{"compound": "MgCd2O3", "space_group": "P3m1, #156", "system": "(11-20) face, film 5.1 angstroms in thickness", "method": "HSE06@PBE", "theoretical minimum vertical band gap [eV]": 2.555}
{"compound": "ilmenite NaSbO3", "space_group": "R-3, #148", "system": "(11-20) face, film 8.0 angstroms in thickness", "method": "optB88-vdW", "theoretical minimum vertical band gap [eV]": 1.940, "experiment": "bulk NaSbO3 (ilmenite, R-3): band gap 3.6 eV"}
{"compound": "CuPt-ordered Ga2PAs", "space_group": "R3m, #160", "system": "(11-20) face, film 7.8 angstroms in thickness", "method": "HSE06@PBE", "theoretical minimum vertical band gap [eV]": 2.303, "experiment": "GaP0.5As0.5 (alloy, F-43m): smallest direct gap 2.04 eV (polycrystal, 1e+17 carriers per cm³, 300 K, electroreflectance)"}
{"compound": "HfZrO4", "space_group": "I-4m2, #119", "system": "(100) face, film 4.0 angstroms in thickness", "method": "HSE06@PBE", "theoretical minimum vertical band gap [eV]": 6.135}
{"compound": "Ga2Se3", "system": "slab model of the (010) surface, approximately 12 Å thick, with Te on the outermost Se sites", "method": "PBE", "theoretical minimum vertical band gap [eV]": 1.242}
{"compound": "WMoSeTe3", "space_group": "P2_1/m, #11", "method": "HSE06@PBE", "theoretical minimum vertical band gap [eV]": 1.292}
{"compound": "BiIr2NbS8", "space_group": "Pmn21", "system": "sheet, 2 layers", "method": "HSE06", "theoretical minimum vertical band gap [eV]": 0.916}
{"compound": "Bi2Sb2SeTe5", "space_group": "P2/m, #10", "system": "two-dimensional (2D) nanosheet, 2 layers thick", "method": "HSE06", "theoretical minimum vertical band gap [eV]": 0.721}
{"compound": "3R-MoS2", "system": "two-dimensional (2D) nanosheet, 1 ML", "method": "PBE", "theoretical minimum vertical band gap [eV]": 1.709}
{"compound": "In3GaSe3S", "space_group": "Pm, #6", "system": "two-dimensional (2D) nanosheet, 1 ML", "method": "HSE06@PBE", "theoretical minimum vertical band gap [eV]": 2.508}
{"compound": "BaCa2S3", "space_group": "P-3m1", "system": "(11-20) surface, 8.3 Å film", "method": "HSE06@PBE", "theoretical minimum vertical band gap [eV]": 3.375}
{"compound": "Ga2O3", "system": "(0001) film, about 9 Å thick, with In for the outermost Ga", "method": "HSE06@PBE", "theoretical minimum vertical band gap [eV]": 3.256}
{"compound": "M'-YTaO4", "space_group": "P2/c, #13", "system": "(010) face, film 16.3 angstroms in thickness", "method": "AM05", "theoretical minimum vertical band gap [eV]": 4.177, "experiment": "bulk YTaO4 (C2/c): band gap 5.0 eV (transmittance)"}
{"compound": "SnSiGe2", "space_group": "R3m", "system": "(11-20) surface, 6.2 Å film, hydrogen-capped", "method": "PBEsol", "theoretical minimum vertical band gap [eV]": 1.371}
{"compound": "InAl2AsBi2", "space_group": "Cm, #8", "system": "(010) face, film 6.7 angstroms in thickness", "method": "PBEsol", "remark": "doubtful: the gap is so narrow that the bands may be crossed or inverted", "theoretical minimum vertical band gap [eV]": 0.531}
{"compound": "Al2AsP", "space_group": "P3m1, #156", "system": "(11-20) face, film 3.9 angstroms in thickness", "method": "HSE06@PBE", "theoretical minimum vertical band gap [eV]": 3.027}